r2SCAN predicts that monoclinic PtAu2O5 (P2/m, monoclinic) has a calculated band gap Eg of 0.00 eV. DD-r2SCANH with spin-orbit coupling predicts that tetragonal NbVO5 (P4_2/m, tetragonal) has a calculated band gap Eg of 3.66 eV. r2SCAN+rVV10 gives orthorhombic Mn2PdBi2 (Imm2, orthorhombic) a calculated band gap Eg of 0.00 eV. r2SCAN gives tetragonal V2CuSn (P4/nmm, tetragonal) a calculated band gap Eg of 0.00 eV. DD-RSH-CAM with spin-orbit coupling gives monoclinic NaSbO(O2) (C2/m, monoclinic) a calculated band gap Eg of 5.00 eV. When NaSbO(O2) (ilmenite, R-3) is measured, the band gap is 3.6 eV. r2SCAN+rVV10 gives monoclinic RbPbCl3 (Cm, monoclinic) a calculated band gap Eg of 3.82 eV. r2SCAN gives monoclinic InAlB2O6 (C2/c, monoclinic) a calculated band gap Eg of 4.50 eV. r2SCAN+rVV10 gives GaCrMoTe4 (R3m) a calculated band gap Eg of 0.00 eV. r2SCAN gives rhombohedral Co3RhIrPt (R3, rhombohedral) a calculated band gap Eg of 0.00 eV. r2SCAN+rVV10 predicts that AcSbS3 (P21/c) has a calculated band gap Eg of 1.33 eV. r2SCAN gives MnFe (P4/mmm) a calculated band gap Eg of 0.00 eV. HSE06 predicts that orthorhombic SrBr2Cl4 (Cmce, orthorhombic) has a calculated band gap Eg of 2.70 eV. HSEsol predicts that tetragonal Na2MgMn2P2F2 (I4/mmm, tetragonal) has a calculated band gap Eg of 1.69 eV. HSE06 gives tetragonal Sn3Ge (P-4m2, tetragonal) a calculated band gap Eg of 0.00 eV. r2SCAN predicts that orthorhombic ScNiGa (Pnma, orthorhombic) has a calculated band gap Eg of 0.00 eV. r2SCAN+rVV10 predicts that tetragonal HfMoO5 (P4/n, tetragonal) has a calculated band gap Eg of 2.27 eV. HSE06 predicts that monoclinic Li24Zr6O19(O2)5 (Cm, monoclinic) has a calculated band gap Eg of 4.21 eV. r2SCAN+rVV10 gives SnNbSe4 (P3m1) a calculated band gap Eg of 0.00 eV. DD-RSH-CAM with spin-orbit coupling gives Zn2Ti3O8 (Cmce) a calculated band gap Eg of 5.56 eV. HSE06 gives Hf2ON2 (R-3m) a calculated band gap Eg of 2.88 eV. r2SCAN predicts that tetragonal Ba4Bi2Te (I-42d, tetragonal) has a calculated band gap Eg of 1.26 eV. DD-r2SCANH with spin-orbit coupling gives tetragonal ZnAl2Se4 (P-42c, tetragonal) a calculated band gap Eg of 4.00 eV. As measured, ZnAl2Se4 (I-4) has a band gap of 3.52 eV (13 K, optical energy gap). HSE06 predicts that NbMoO3BrF4 (P-1) has a calculated band gap Eg of 2.91 eV. HSE06 gives trigonal Mg2Si3(BF4)4F12 (P3, trigonal) a calculated band gap Eg of 10.06 eV. r2SCAN gives rhombohedral Ra5Pb2Te4 (R-3m, rhombohedral) (remark: without spin-orbit coupling) a calculated band gap Eg of 0.00 eV. r2SCAN+rVV10 gives Cu2AsF (P1) a calculated band gap Eg of 0.00 eV. r2SCAN gives orthorhombic PdRuMoO6 (Pnnn, orthorhombic) a calculated band gap Eg of 0.00 eV. r2SCAN+rVV10 gives monoclinic AgGeF3 (P2_1/c, monoclinic) a calculated band gap Eg of 3.90 eV. r2SCAN gives Sr3Nb2CS4 (P312) a calculated band gap Eg of 0.00 eV. HSE06 predicts that orthorhombic BiHfCl7 (Pmc2_1, orthorhombic) has a calculated band gap Eg of 2.98 eV. DD-RSH-CAM with spin-orbit coupling predicts that ZnBeAlSi2BN6 (P1) has a calculated band gap Eg of 6.70 eV. HSE06 gives tetragonal BeF2 (I-42d, tetragonal) a calculated band gap Eg of 10.71 eV.